With GGA-PBEsol, we obtain for TaRuRhCo (Pmmm, #47) an enthalpy of formation of -0.34 eV per atom.

With r²SCAN+D3(BJ), we obtain for an isolated sheet of PbHgTe2 a valence band maximum below the vacuum level of 5.43 eV.

Calculations on HfZrTi2O8 (C222, #21) with GGA-PBEsol yield an enthalpy of formation of -3.35 eV per atom.

With CHGNet 0.3.0 (machine-learned potential), we obtain for hcp cobalt a mean atomic volume of 10.9 A^3/atom. Experiment gives it a volume of 11.08 Å³/atom (diffraction).